* NaCl (table salt) [#136]: r²SCAN density ρ 1.592 g/cm^3, mean distance to the closest neighbouring atom 2.658 angstrom, average distance from Cl to its 4 nearest neighbors 2.676 angstrom; vs experimental value: NaCl (halite, Fm-3m): density = 2.2 g/cm³
* Nb1 O8 Sc1 Zr2 [#82]: HSE density ρ 5.636 g/cm^3, mean distance to the closest neighbouring atom 1.995 angstrom, cell length a 5.042 angstrom, unit-cell parameter c 10.39 angstrom, average of the 8 shortest interatomic distances from the Sc site 2.253 angstrom
* Rh5Ir [P4/mmm]: r²SCAN density ρ 14.17 g/cm^3, mean distance to the closest neighbouring atom 2.686 angstrom, cell length a 2.691 angstrom, unit-cell parameter c 11.43 angstrom, average of the 12 shortest interatomic distances from the Ir site 2.690 angstrom
* Ag2Cu2BiSb [P-4m2]: r²SCAN density ρ 9.213 g/cm^3, mean distance to the closest neighbouring atom 2.686 angstrom, average distance from Sb to its 4 nearest neighbors 2.654 angstrom, average distance from Bi to its 4 nearest neighbors 2.750 angstrom
* Ag2 Pd1 Zr1 [#139]: r²SCAN density ρ 9.803 g/cm^3, mean distance to the closest neighbouring atom 2.842 angstrom, cell length a 4.019 angstrom, unit-cell parameter c 8.669 angstrom, average of the 12 shortest interatomic distances from the Pd site 2.918 angstrom
* zinc-blende GaN [F-43m], -2% biaxial strain in the (110) plane: r²SCAN density ρ 6.254 g/cm^3, mean distance to the closest neighbouring atom 1.926 angstrom, smallest first-neighbour distance of gallium 1.926 angstrom, maximum first-shell bond length around gallium 1.941 angstrom, relative change in the (110) interplanar spacing 1.191 %; vs experimental value: unstrained GaN (zincblende, F-43m): density = 6.095 g/cm³
* Al4 Co4 Ge1 Si1 [#12]: r²SCAN density ρ 5.702 g/cm^3, mean distance to the closest neighbouring atom 2.379 angstrom, cell length a 11.91 angstrom, b 3.901 angstrom, unit-cell parameter c 6.766 angstrom, lattice angle β of the conventional cell 124.6 °
* Na2TaNbO6 [Imm2]: r²SCAN density ρ 5.584 g/cm^3, mean distance to the closest neighbouring atom 2.029 angstrom, cell length a 5.590 angstrom, b 7.852 angstrom, unit-cell parameter c 5.635 angstrom, average of the 12 shortest interatomic distances from the Na site 2.806 angstrom
* Al6 Ta1 W1 [#12]: r²SCAN density ρ 7.161 g/cm^3, mean distance to the closest neighbouring atom 2.689 angstrom, cell length a 9.194 angstrom, b 3.848 angstrom, unit-cell parameter c 7.579 angstrom, lattice angle β of the conventional cell 114.3 °
* Al1 In1 La1 Sr1 [#99]: r²SCAN density ρ 4.985 g/cm^3, mean distance to the closest neighbouring atom 3.374 angstrom, cell length a 3.915 angstrom, unit-cell parameter c 8.006 angstrom, average of the 14 shortest interatomic distances from the Al site 3.619 angstrom
* ordered LaAl$_{0.5}$Ga$_{0.5}$ [#6]: GGA-PBEsol density ρ 5.709 g/cm^3, mean distance to the closest neighbouring atom 2.899 angstrom, average distance from Ga to its 2 nearest neighbors 2.582 angstrom, average distance from Al to its 2 nearest neighbors 2.582 angstrom
* In3 Ru6 Ta2 Zr1 [#65]: r²SCAN density ρ 11.92 g/cm^3, mean distance to the closest neighbouring atom 2.722 angstrom, cell length a 4.524 angstrom, b 13.58 angstrom, unit-cell parameter c 6.370 angstrom, average distance from Ta to its 8 nearest neighbors 2.714 angstrom
* Br3 H2 I1 Tl2 [#42]: r²SCAN density ρ 5.413 g/cm^3, mean distance to the closest neighbouring atom 2.160 angstrom, cell length a 8.139 angstrom, b 10.85 angstrom, unit-cell parameter c 10.80 angstrom, mean nearest-neighbor distance d$_{NN}$(Br) 1.668 angstrom
* B1 Te1 [#166]: r2SCAN+D3(BJ) density ρ 5.557 g/cm^3, mean distance to the closest neighbouring atom 1.987 angstrom, cell length a 3.569 angstrom, unit-cell parameter c 22.50 angstrom, average of the 4 shortest interatomic distances from the B site 2.143 angstrom
* Au2 Cd1 Ge1 Se2 Te2 [#5]: GGA-PBEsol density ρ 7.602 g/cm^3, mean distance to the closest neighbouring atom 2.533 angstrom, cell length a 12.89 angstrom, b 6.071 angstrom, unit-cell parameter c 6.196 angstrom, lattice angle β of the conventional cell 116.6 °
* Cu1 In2 Li1 Se4 [#121]: HSE density ρ 5.024 g/cm^3, mean distance to the closest neighbouring atom 2.502 angstrom, cell length a 5.869 angstrom, unit-cell parameter c 11.82 angstrom, average distance from Se to its 4 nearest neighbors 2.549 angstrom
* Cd3 Se1 Te2 [#186]: r²SCAN density ρ 5.618 g/cm^3, mean distance to the closest neighbouring atom 2.747 angstrom, cell length a 4.537 angstrom, unit-cell parameter c 22.26 angstrom, average of the 4 shortest interatomic distances from the Cd site 2.782 angstrom
* Pb1 Y1 Zr1 [#129]: r²SCAN density ρ 7.970 g/cm^3, mean distance to the closest neighbouring atom 3.144 angstrom, cell length a 4.403 angstrom, unit-cell parameter c 8.326 angstrom, average of the 9 shortest interatomic distances from the Pb site 3.170 angstrom
* Ga1 Ge1 O3 [#162]: r²SCAN density ρ 5.018 g/cm^3, mean distance to the closest neighbouring atom 1.893 angstrom, cell length a 4.882 angstrom, unit-cell parameter c 6.103 angstrom, average of the 6 shortest interatomic distances from the Ge site 1.886 angstrom
* F6 Pb1 Zn1 [#148]: r²SCAN density ρ 5.805 g/cm^3, mean distance to the closest neighbouring atom 2.022 angstrom, cell length a 5.172 angstrom, unit-cell parameter c 14.32 angstrom, average of the 6 shortest interatomic distances from the Zn site 2.013 angstrom; vs experimental value: a = 5.21, c = 14.15 Å (LiSbF6 type, 298 K)
* Br1 I1 In2 Te2 [#8]: HSE06+D3 density ρ 4.855 g/cm^3, mean distance to the closest neighbouring atom 2.668 angstrom, cell length a 16.11 angstrom, b 4.390 angstrom, unit-cell parameter c 7.529 angstrom, lattice angle β of the conventional cell 117.3 °
* N6 Ta5 V1 [#174]: r²SCAN density ρ 13.04 g/cm^3, mean distance to the closest neighbouring atom 2.067 angstrom, cell length a 5.161 angstrom, unit-cell parameter c 5.740 angstrom, average of the 6 shortest interatomic distances from the V site 2.121 angstrom
* As1 C1 Ti1 W1 [#187]: r²SCAN density ρ 10.04 g/cm^3, mean distance to the closest neighbouring atom 2.271 angstrom, cell length a 3.213 angstrom, unit-cell parameter c 11.79 angstrom, average of the 3 shortest interatomic distances from the W site 2.150 angstrom
* Al5 Rh4 Ru1 [#123]: r²SCAN density ρ 8.146 g/cm^3, mean distance to the closest neighbouring atom 2.556 angstrom, cell length a 2.981 angstrom, unit-cell parameter c 14.86 angstrom, average of the 14 shortest interatomic distances from the Rh site 2.755 angstrom
* As1 Ba2 Ca4 P2 Sb1 [#107]: r²SCAN density ρ 3.074 g/cm^3, mean distance to the closest neighbouring atom 2.893 angstrom, cell length a 7.261 angstrom, unit-cell parameter c 14.21 angstrom, average distance from Sb to its 4 nearest neighbors 3.263 angstrom, average distance from As to its 4 nearest neighbors 3.032 angstrom
* rocksalt indium(III) phosphide, +0.5% (110) biaxial strain: r²SCAN density ρ 5.797 g/cm^3, mean distance to the closest neighbouring atom 2.750 angstrom, smallest first-neighbour distance of phosphorus 2.750 angstrom, maximum first-shell bond length around phosphorus 2.761 angstrom, relative change in the (110) interplanar spacing -0.351 %; vs experimental value: unstrained InP (F-43m): density = 4.8 g/cm³ (given as specific gravity)
* ordered HgS$_{0.6}$Te$_{0.4}$ [#119]: r²SCAN density ρ 7.605 g/cm^3, mean distance to the closest neighbouring atom 2.660 angstrom, cell length a 4.418 angstrom, unit-cell parameter c 30.30 angstrom, average of the 4 shortest interatomic distances from the Hg site 2.683 angstrom
* Pt3 Se5 Te1 [#146]: r2SCAN+D3(BJ) density ρ 9.482 g/cm^3, mean distance to the closest neighbouring atom 2.533 angstrom, cell length a 6.556 angstrom, unit-cell parameter c 15.63 angstrom, average distance from Se to its 3 nearest neighbors 2.528 angstrom, average distance from Te to its 3 nearest neighbors 2.638 angstrom
* Cd2 Se5 Sn2 Zn1 [#160]: r²SCAN density ρ 5.068 g/cm^3, mean distance to the closest neighbouring atom 2.646 angstrom, cell length a 4.196 angstrom, unit-cell parameter c 59.46 angstrom, average of the 4 shortest interatomic distances from the Sn site 2.921 angstrom
* spinel Sc$_2$CdSe$_4$: r²SCAN density ρ 4.800 g/cm^3, mean distance to the closest neighbouring atom 2.656 angstrom, cell length a 11.28 angstrom, average of the 4 shortest interatomic distances from the Cd site 2.633 angstrom; vs experimental value: a = 11.208 Å (experimental value from ICSD)
* BaSr3Cd4In4 [Pm]: r²SCAN density ρ 6.007 g/cm^3, mean distance to the closest neighbouring atom 3.115 angstrom, cell length a 8.215 angstrom, b 5.082 angstrom, unit-cell parameter c 8.669 angstrom, lattice angle β of the conventional cell 90.69 °
* Hf1 S3 Se3 Ti2 [#156]: r2SCAN+D3(BJ) density ρ 5.184 g/cm^3, mean distance to the closest neighbouring atom 2.502 angstrom, cell length a 3.556 angstrom, unit-cell parameter c 17.77 angstrom, average of the 6 shortest interatomic distances from the Ti site 2.501 angstrom